Computed values

compound	space group	system	functional	remark	result	observed
Ge$_2$MnSe$_4$	No. 166	tantalum substituting for manganese, 1-in-4 replacement	PBEsol	doubtful: it includes the strain energy of another functional's geometry	ΔE$_{sub}$ -0.28 eV	-
V3Rh2Pt3	Pm	-	r2SCAN	-	DOS within ~0.4 eV of E$_F$ 0.952 states/eV per atom	-
Ni4ZnO5	Immm	(001) surface, 21.9 Å film	PBEsol	not the ground state	calculated band gap 0.00 eV	-
Mo$_3$ScCo$_8$	No. 2	middle dopant pair	r2SCAN	-	d$_{min}$(Sc–Sc) 3.312 Å	-
Ca6InO8	Fm-3m	neutral B interstitial, 30-atom cell	PBEsol	doubtful: the average over energy may be far from the value at the Fermi level itself, and can even change the other way	DOS within ~0.4 eV of E$_F$ 0.085 states/eV per atom	-
Cs$_3$H$_2$F	No. 139	-	PET-MAD-S 1.6 (machine-learned potential)	-	V/N 30.0 Å^3/atom	-
BeTlCl$_3$	No. 12	(110)-oriented surface, film 20.4 angstroms in thickness	r2SCAN	-	ionization potential 7.23 eV	-
corundum-type V$_2$O$_3$	No. 167	(11-20)-oriented surface, film 7.2 angstroms in thickness	r2SCAN	doubtful	avg. NN distance r$_{NN}$ 1.908 Å; geometric slab thickness excluding atomic radii 6.603 Å; minimum atomic pair distance r$_{min}$ 1.805 Å	-
VIn$_4$	No. 229	-	r2SCAN	-	DOS within ~0.4 eV of E$_F$ 0.503 states/eV per atom; spin polarisation near the Fermi level -52.24 %; highest spin magnetic moment among all atomic sites 1.052 μB	-
InGa5Al2N8	C222	P substituting for N (next to 1 Al, 2 Ga and 1 In), 1 in 16	HSE06	doubtful: it includes the strain energy of another functional's geometry	ΔE$_{sub}$ 2.40 eV	-
ordered Zr$_{0.5}$Ti$_{0.5}$Se$_2$	No. 10	molybdenum substituting for zirconium, 1-in-4 replacement	HSE12s	-	net spin magnetization integrated over the cell 2.522 μB; highest spin magnetic moment among all atomic sites 2.055 μB	-
Hf$_6$CN$_2$	No. 162	(11-20)-oriented surface, film 8.3 angstroms in thickness	rev-vdW-DF2	doubtful: it includes the strain energy of another functional's geometry	surface energy 2.77 J/m^2	-
CuCNS	No. 186	nickel substituting for copper, 1-in-8 replacement	r2SCANh	-	calculated largest gap near E$_F$ 1.670 eV; calculated gap between the highest occupied and lowest unoccupied levels 0.000 eV; net spin magnetization integrated over the cell 1 μB; highest spin magnetic moment among all atomic sites 0.787 μB	undoped CuCNS (P63mc): band gap 3.6 eV
Ru$_2$Ni$_2$Cu$_3$	No. 160	-	r2SCAN	-	formation energy 0.17 eV atom⁻¹	-
ordered CdS$_{0.75}$Te$_{0.25}$	No. 160	(11-20)-oriented surface, film 4.2 angstroms in thickness	r2SCAN	-	surface energy 0.30 J/m^2	-
InGa$_3$P$_2$As$_2$	No. 8	(010)-oriented surface, film 8.0 angstroms in thickness	HSE06@PBE	-	calculated minimum direct band gap 2.107 eV	-
ordered Cd$_{0.5}$Zn$_{0.5}$Te	No. 160	neutral antisite zinc on the tellurium sublattice (next to 1 Cd and 3 Zn), -3% biaxial strain in the (0001) plane (cubic {111}), 28-atom supercell	PBEsol	-	mean outward displacement of first-shell atoms from the defect site -0.186 Å; largest atomic shift in the host crystal 1.224 Å	-
Zr$_2$Zn$_2$GaAl	No. 187	(11-20)-oriented surface, film 4.3 angstroms in thickness	PBEsol	-	E$_{vac}$ − E$_F$ 4.38 eV	-
Ca$_6$O$_5$F	No. 12	(010)-oriented surface, film 5.1 angstroms in thickness	r2SCAN+D3(BJ)	-	DOS within ~0.2 eV of E$_F$ 0.262 states/eV per atom	-
CoPt3	Pm-3m	-	PBEsol+SOC	-	DOS within ~0.4 eV of E$_F$ 1.331 states/eV per atom; highest spin magnetic moment among all atomic sites 1.829 μB; max. abs. orbital moment on a single atom 0.051 μB	ordered moment 1.64 μB (Cu3Au type, for Co, atomically ordered)
KAgF6	R-3m	(11-20) surface, 3.8 Å film	mBEEF	-	ionization potential 10.18 eV	-
Ti2TaGe2	P4/mbm	-	r2SCAN	-	lattice parameter along the a axis 6.799 Å; c-axis lattice parameter 3.464 Å; volumetric mass density 8.752 g cm⁻³; avg. NN distance r$_{NN}$ 2.572 Å; minimum atomic pair distance r$_{min}$ 2.524 Å	-
Mg$_2$C$_3$	No. 58	strontium substituting for magnesium, 1-in-16 replacement	r2SCAN	-	lattice parameter along the a axis 5.304 Å; b 6.443 Å; c-axis lattice parameter 3.786 Å; mean dopant–neighbour distance over the 5 closest atoms 2.612 Å; ΔV$_{atom}$/V$_{atom}$ 3.285 %	-
Hf2TiS2Se4	C2/m	sheet, 1 layer	PET-OMat-S (machine-learned potential)	doubtful: it includes the strain energy of another functional's geometry	formation energy -1.33 eV atom⁻¹	-
ordered ZnS$_{0.75}$Te$_{0.25}$	No. 38	neutral sulfur-site vacancy (site 1 of 2), 32-atom supercell	HSE06	-	mean outward displacement of first-shell atoms from the defect site -0.126 Å; largest atomic shift in the host crystal 0.735 Å	-
CaMg$_3$	No. 194	(10-11)-oriented surface, film 11.8 angstroms in thickness	r2SCAN+D4	doubtful: it includes the strain energy of another functional's geometry	surface energy 0.72 J/m^2	-
Ga$_3$AlAs$_3$Sb	No. 160	phosphorus substituting for arsenic (site 2 of 3), 1-in-12 replacement	PET-OMAD-S (machine-learned potential)	-	ΔE$_{sub}$ -0.08 eV	-
LuPb2	I4/mmm	(100) surface, 9.6 Å film	r2SCAN+SOC	-	surface energy 0.70 J/m^2	-
Ag4Cu3	I4/mmm	(001) surface, 12.6 Å film	SCAN+rVV10	-	calculated band gap 0.00 eV	-
HgZn$_6$Te$_7$	No. 1	iodine substituting for tellurium (site 1 of 7), 1-in-14 replacement	HSE06	-	calculated largest gap near E$_F$ 1.601 eV; calculated gap between the highest occupied and lowest unoccupied levels 0.000 eV	-
In4GaP5	I-4m2	(100) surface, 6.1 Å film	HSE06	-	electron affinity χ 4.49 eV	-
Fe$_5$O$_8$	No. 12	(100)-oriented surface, film 14.3 angstroms in thickness	PBEsol	-	E$_{vac}$ − E$_F$ 4.35 eV	-